{"compound": "monoclinic Ge₂OF₂", "space_group": "C2/m, no. 12", "system": "-1.5% (001) biaxial strain, out-of-plane dimension fixed", "method": "HSE06@PBE", "theoretical E_g [eV]": 3.96}
{"compound": "orthorhombic SrLa", "space_group": "Cmmm, no. 65", "method": "PET-MAD-S 1.6 (machine-learned potential)", "formation energy from the elements [eV atom⁻¹]": 0.13}
{"compound": "scheelite-type AgTcO₄", "space_group": "I4₁/a, no. 88", "system": "under uniaxial strain of +1% in the [001] direction", "method": "PET-OMAD-S (machine-learned potential)", "volume per atom [Å^3/atom]": 13.1, "measured": "unstrained AgTcO4 (I41/a): volume 13.84 Å³/atom (100 K, diffraction)"}
{"compound": "Au4Ge3Si3", "space_group": "P-6m2", "system": "on the lattice of Pt4Ge3Si3", "method": "PBEsol", "DOS within ~0.2 eV of E_F [states/eV per atom]": 0.351}
{"compound": "Mn3Fe2RuAs3", "space_group": "Amm2", "system": "+0.8% uniaxial strain along [100]", "method": "PBE", "theoretical E_g [eV]": 0.00}
{"compound": "monoclinic SnWO₅", "space_group": "Pm, no. 6", "method": "PBE", "formation energy from the elements [eV atom⁻¹]": -1.78}
{"compound": "orthorhombic NiFeSeTe", "space_group": "Pmm2, no. 25", "method": "rev-vdW-DF2", "total magnetic moment per atom [μB/atom]": 0.38}
{"compound": "InGa2P2Sb", "space_group": "Imm2", "method": "r2SCAN+rVV10", "theoretical minimum direct band gap [eV]": 0.451}